Simulation summary

Compound  Space group  Case  Functional  Result  expt.
In2Ga3As5  R3m  +1% biaxial strain in the (0001) plane  DFT (PBE)  cell volume per atom 26.5 Å³ per atom  -
Mg2SiO4  P-3m1, #164  -  r2SCAN meta-GGA  average electron effective mass 0.42 m_0  -
α-WO3  P4/nmm, #129  -  DFT (PBEsol)  energy per atom referenced to the Pm-3m structure -19.24 meV/atom  -
Pb2ZrSnO6  Fmm2, #42  -  r2SCAN meta-GGA  cell volume per atom 14.1 Å³ per atom  -
ZnTe  -  biaxial ε∥ = -1.2%, (001) plane  Stillinger-Weber (force field)  cell volume per atom 28.1 Å³ per atom  unstrained ZnTe (F-43m): volume 28.22 Å³/atom (diffraction)
HfTi2NiSi4  Pm, #6  biaxial ε∥ = +1.5%, (100) plane  SCAN  near-Fermi-level density of states (DOS, window half-width ≈ 0.2 eV) 0.527 states/eV per atom  -
Ba2AlTaO6  P4/mmm, #123  -  DFT (PBE)  compression modulus 156 GPa  -
In6Te3Se2S  Cm, #8  -  PBE+D3(BJ)  lattice constant a 7.212 Å; b-axis length 12.49 Å; unit cell dimension c 8.783 Å; density 5.504 g/cc; mean nearest-neighbour distance 2.717 Å; angle between the a and c axes of the conventional cell 105.8 deg  -